Computed values

With r2SCAN+rVV10, we obtain for Ba4RhAu (C2/c) an ωp of 2.03 eV, a square root of the mean-square Fermi velocity of 3.61 ×10⁵ m/s, a ρ0 × λ of 45.3 ×10⁻¹⁶ Ω m², a min. plasma freq. of 1.59 eV, a max. plasma freq. of 2.30 eV and a ρλ along the most favorable axis of 35.9 ×10⁻¹⁶ Ω m². Calculations on Sr4Au5Zn2 (P2/m, monoclinic) with DFT-r2SCAN yield an ωp of 3.95 eV, a square root of the mean-square Fermi velocity of 6.11 ×10⁵ m/s, a ρ0 × λ of 21.0 ×10⁻¹⁶ Ω m², a min. plasma freq. of 3.75 eV, a max. plasma freq. of 4.06 eV and a ρλ along the most favorable axis of 19.7 ×10⁻¹⁶ Ω m². With DFT-r2SCAN, we obtain for Hf3MnPt12 (P4/mmm, tetragonal) an ωp of 3.17 eV, a square root of the mean-square Fermi velocity of 3.84 ×10⁵ m/s, a ρ0 × λ of 22.1 ×10⁻¹⁶ Ω m², a min. plasma freq. of 2.44 eV, a max. plasma freq. of 3.48 eV and a ρλ along the most favorable axis of 18.4 ×10⁻¹⁶ Ω m². Calculations on Ti2CrPt (P4/mmm, tetragonal) with DFT-r2SCAN yield an ωp of 4.71 eV, a square root of the mean-square Fermi velocity of 4.90 ×10⁵ m/s, a ρ0 × λ of 11.7 ×10⁻¹⁶ Ω m², a min. plasma freq. of 3.02 eV, a max. plasma freq. of 5.36 eV and a ρλ along the most favorable axis of 9.38 ×10⁻¹⁶ Ω m². With DFT-r2SCAN, we obtain for Ti3VPd12 (P4/mmm) an ωp of 2.83 eV, a square root of the mean-square Fermi velocity of 4.81 ×10⁵ m/s, a ρ0 × λ of 36.4 ×10⁻¹⁶ Ω m², a min. plasma freq. of 2.44 eV, a max. plasma freq. of 3.01 eV and a ρλ along the most favorable axis of 31.2 ×10⁻¹⁶ Ω m². Calculations on CaLaY2Sb4 (P2/m, monoclinic) with r2SCAN+rVV10 yield an ωp of 2.70 eV, a square root of the mean-square Fermi velocity of 4.65 ×10⁵ m/s, a ρ0 × λ of 34.4 ×10⁻¹⁶ Ω m², a min. plasma freq. of 2.40 eV, a max. plasma freq. of 2.84 eV and a ρλ along the most favorable axis of 31.3 ×10⁻¹⁶ Ω m². Calculations on Ti2RhSi2 (P4/mbm, tetragonal) with DFT-r2SCAN yield an ωp of 2.00 eV, a square root of the mean-square Fermi velocity of 2.09 ×10⁵ m/s, a ρ0 × λ of 28.7 ×10⁻¹⁶ Ω m², a min. plasma freq. of 1.30 eV, a max. plasma freq. of 2.95 eV and a ρλ along the most favorable axis of 14.2 ×10⁻¹⁶ Ω m². With r2SCAN+rVV10, we obtain for K3Cr2HfSe6 (C2/m) an ωp of 0.93 eV, a square root of the mean-square Fermi velocity of 1.29 ×10⁵ m/s, a ρ0 × λ of 79.7 ×10⁻¹⁶ Ω m², a min. plasma freq. of 0.52 eV, a max. plasma freq. of 1.16 eV and a ρλ along the most favorable axis of 54.5 ×10⁻¹⁶ Ω m². Calculations on Mo12P7 (P-6, hexagonal) with DFT-r2SCAN yield an ωp of 2.46 eV, a square root of the mean-square Fermi velocity of 2.48 ×10⁵ m/s, a ρ0 × λ of 21.7 ×10⁻¹⁶ Ω m², a min. plasma freq. of 1.66 eV, a max. plasma freq. of 3.56 eV and a ρλ along the most favorable axis of 11.0 ×10⁻¹⁶ Ω m². Calculations on Pd13Ag3 (Amm2, orthorhombic) with DFT-r2SCAN yield an ωp of 4.39 eV, a square root of the mean-square Fermi velocity of 3.07 ×10⁵ m/s, a ρ0 × λ of 10.6 ×10⁻¹⁶ Ω m², a min. plasma freq. of 4.09 eV, a max. plasma freq. of 4.65 eV and a ρλ along the most favorable axis of 9.80 ×10⁻¹⁶ Ω m². Calculations on MnP-type NiSi (Pnma, orthorhombic) with DFT-r2SCAN yield an ωp of 5.43 eV, a square root of the mean-square Fermi velocity of 7.45 ×10⁵ m/s, a ρ0 × λ of 12.8 ×10⁻¹⁶ Ω m², a min. plasma freq. of 5.06 eV, a max. plasma freq. of 5.71 eV and a ρλ along the most favorable axis of 10.9 ×10⁻¹⁶ Ω m². In the lab, NiSi (Pnma) shows a plasma energy of 3.8 eV (Drude fit to optical constants). Calculations on YIrBi (F-43m, cubic) with r2SCAN+rVV10 yield an ωp of 4.30 eV, a square root of the mean-square Fermi velocity of 4.52 ×10⁵ m/s and a ρ0 × λ of 12.7 ×10⁻¹⁶ Ω m². Calculations on La3PtAu2 (Immm) with DFT-r2SCAN yield an ωp of 3.81 eV, a square root of the mean-square Fermi velocity of 5.17 ×10⁵ m/s, a ρ0 × λ of 19.0 ×10⁻¹⁶ Ω m², a min. plasma freq. of 3.61 eV, a max. plasma freq. of 4.01 eV and a ρλ along the most favorable axis of 17.4 ×10⁻¹⁶ Ω m². Calculations on Pd4P (Pm) with DFT-r2SCAN yield an ωp of 2.48 eV, a square root of the mean-square Fermi velocity of 3.18 ×10⁵ m/s, a ρ0 × λ of 27.6 ×10⁻¹⁶ Ω m², a min. plasma freq. of 1.83 eV, a max. plasma freq. of 2.84 eV and a ρλ along the most favorable axis of 22.6 ×10⁻¹⁶ Ω m². With DFT-r2SCAN, we obtain for CaZrPt (P4/nmm) an ωp of 3.69 eV, a square root of the mean-square Fermi velocity of 4.32 ×10⁵ m/s, a ρ0 × λ of 16.7 ×10⁻¹⁶ Ω m², a min. plasma freq. of 1.99 eV, a max. plasma freq. of 4.30 eV and a ρλ along the most favorable axis of 12.4 ×10⁻¹⁶ Ω m². With DFT-r2SCAN, we obtain for Ti5PtSb3 (P63/mcm) an ωp of 2.42 eV, a square root of the mean-square Fermi velocity of 2.67 ×10⁵ m/s, a ρ0 × λ of 23.8 ×10⁻¹⁶ Ω m², a min. plasma freq. of 2.10 eV, a max. plasma freq. of 2.95 eV and a ρλ along the most favorable axis of 16.0 ×10⁻¹⁶ Ω m². Calculations on Sr2Cu15Zn2 (R-3m) with DFT-r2SCAN yield an ωp of 4.72 eV, a square root of the mean-square Fermi velocity of 5.96 ×10⁵ m/s, a ρ0 × λ of 14.1 ×10⁻¹⁶ Ω m², a min. plasma freq. of 4.35 eV, a max. plasma freq. of 5.39 eV and a ρλ along the most favorable axis of 11.5 ×10⁻¹⁶ Ω m². With DFT-r2SCAN, we obtain for ZrTi3Mo2 (P4/mmm, tetragonal) an ωp of 4.55 eV, a square root of the mean-square Fermi velocity of 3.00 ×10⁵ m/s, a ρ0 × λ of 7.67 ×10⁻¹⁶ Ω m², a min. plasma freq. of 3.21 eV, a max. plasma freq. of 5.09 eV and a ρλ along the most favorable axis of 6.10 ×10⁻¹⁶ Ω m². Calculations on Ca5CuZn4 (P4/mmm, tetragonal) with DFT-r2SCAN yield an ωp of 5.61 eV, a square root of the mean-square Fermi velocity of 6.59 ×10⁵ m/s, a ρ0 × λ of 11.5 ×10⁻¹⁶ Ω m², a min. plasma freq. of 5.36 eV, a max. plasma freq. of 5.73 eV and a ρλ along the most favorable axis of 10.8 ×10⁻¹⁶ Ω m². With DFT-r2SCAN, we obtain for CaVNiP2 (I-4m2) an ωp of 2.21 eV, a square root of the mean-square Fermi velocity of 3.13 ×10⁵ m/s, a ρ0 × λ of 32.9 ×10⁻¹⁶ Ω m², a min. plasma freq. of 2.11 eV, a max. plasma freq. of 2.26 eV and a ρλ along the most favorable axis of 32.5 ×10⁻¹⁶ Ω m². Calculations on Ni2InGe (P2_1/m, monoclinic) with DFT-r2SCAN yield an ωp of 5.99 eV, a square root of the mean-square Fermi velocity of 7.33 ×10⁵ m/s, a ρ0 × λ of 10.6 ×10⁻¹⁶ Ω m², a min. plasma freq. of 4.93 eV, a max. plasma freq. of 7.23 eV and a ρλ along the most favorable axis of 7.38 ×10⁻¹⁶ Ω m². Calculations on CaBi3O7 (Pnma, orthorhombic) with DFT-r2SCAN yield an ωp of 1.51 eV, a square root of the mean-square Fermi velocity of 2.32 ×10⁵ m/s, a ρ0 × λ of 52.1 ×10⁻¹⁶ Ω m², a min. plasma freq. of 0.26 eV, a max. plasma freq. of 2.22 eV and a ρλ along the most favorable axis of 24.4 ×10⁻¹⁶ Ω m². Calculations on Zn3Ga3Al (R-3, rhombohedral) with DFT-r2SCAN yield an ωp of 9.31 eV, a square root of the mean-square Fermi velocity of 12.9 ×10⁵ m/s, a ρ0 × λ of 7.76 ×10⁻¹⁶ Ω m², a min. plasma freq. of 8.56 eV, a max. plasma freq. of 9.66 eV and a ρλ along the most favorable axis of 7.35 ×10⁻¹⁶ Ω m². With DFT-r2SCAN, we obtain for Pd8AgGa2 (C2/m, monoclinic) an ωp of 4.53 eV, a square root of the mean-square Fermi velocity of 5.05 ×10⁵ m/s, a ρ0 × λ of 14.1 ×10⁻¹⁶ Ω m², a min. plasma freq. of 3.97 eV, a max. plasma freq. of 4.91 eV and a ρλ along the most favorable axis of 12.8 ×10⁻¹⁶ Ω m².